lithium manganese iron nitride (Li5Mn3Fe2N5) (Pmn21) by DFT-LDA → formation energy from the elements -0.65 eV per atom
GeRuSiO6 (P1) by r2SCAN meta-GGA → cell volume per atom 11.2 Å³ per atom
zirconium niobium oxide (ZrNb2O5) (R-3) by r2SCAN+rVV10 (remark: the magnetic order is undecided) → largest site-resolved magnetic moment 0.14 μ_B, spontaneous magnetization 0.02 T
barium nickel arsenide (Ba2NiAs2) (Cmcm) by r2SCAN meta-GGA → formation energy from the elements -0.94 eV per atom
D03-ordered CoFe3 by r2SCAN meta-GGA → cell volume per atom 11.4 Å³ per atom
CrB-type niobium monoboride by r2SCAN meta-GGA → magnetization M 0.00 μB/atom
MgCs6Ge6Si2 (Fmm2), temperature: 300, carriers: electrons, doping: 19 by r2SCAN meta-GGA → AMSET n-type PF_best/PF_worst at room temperature and the optimal doping for the best axis 1.6, zT_max (n-type, 300 K, assumed κ_lat) 0.17, conduction-band deformation potential 1.6 eV, ion-clamped dielectric constant passed to AMSET 5.9, static dielectric constant used in AMSET 10.2, effective polar optical phonon energy 11 meV
AgSbO3 (Fd-3m) by r2SCANh → computed electronic band gap 1.93 eV [expt.: band gap 2.3 eV (powder, spectroscopic ellipsometry)]
lead technetium oxide (Pb2TcO4) (P42/mbc) by HSE06 hybrid DFT → computed E_g^dir 2.08 eV
NbFe4Si2 (P42/mnm), (301) surface by r2SCAN meta-GGA → work function φ 4.27 eV
FeGeSi (Cmce), (101) surface, no spin by r2SCAN meta-GGA → surface energy γ 1.52 J/m^2
cadmium dibromide (Pnnm) by r2SCAN+rVV10 → modulus of elasticity in shear 13 GPa, Young modulus 34 GPa